According to GGA-PBE, Ni4PtCoFe4 (Pm) ((001) plane strained biaxially by +3%) (remark: doubtful) has an E(ε) − E(0) of 23.01 meV per atom. At the AM05 level, Nb2CN (P4/mmm) shows a density of electronic states g(E) within roughly 0.2 eV on either side of the Fermi level of 0.442 states/eV per atom and a mean Fermi speed of 7.817 10⁵ m/s. At the PBE+D3(BJ) level, ScSbSe2Te (R3m) shows a compression modulus of 38 GPa. At the GGA-PBEsol level, hafnium lead carbide MAX phase shows a density of electronic states g(E) within roughly 0.2 eV on either side of the Fermi level of 0.381 states/eV per atom. At the GGA-PBE level, Ag2InSn (P-6m2) (-1.5% uniaxial strain along [0001]) shows a computed bandgap energy of 0.00 eV. According to GGA-PBE, a sheet of CdInAlS4 has an E_f of -0.69 eV atom⁻¹. At the GGA-PBEsol level, theta-TaN (P-6m2) (at 9 GPa) shows a V/N of 10.4 A^3/atom. In the lab, TaN (P-6m2) at ambient pressure shows a volume of 10.78 Å³/atom (diffraction). According to PET-OMat-S (machine-learned potential), Cu3Fe (P4/mmm) (remark: doubtful) has a V/N of 12.0 A^3/atom.